Simulation summary

crystal & symmetry & case & method & calculated smallest valence-to-conduction band gap at the same k-point [eV] & measured \\
\hline
orthorhombic Na$_6$Cl$_5$I & Cmmm & (001) biaxial strain, ε = +1.5% & LDA & 4.168 & - \\
ZrS2 & P42/nmc & - & GLLB-SC & 1.908 & - \\
Hf2ZrTiSe8 & I-42m & - & TASK & 0.932 & - \\
trigonal ordered Ga$_{0.75}$Al$_{0.25}$N & P3m1 & uniaxially strained by -0.8% along [0001] & PBE0@PBE & 4.392 & Ga0.75Al0.25N (alloy, P63mc): band gap 3.95 eV (film, 106 nm, 300 K, spectroscopic ellipsometry) \\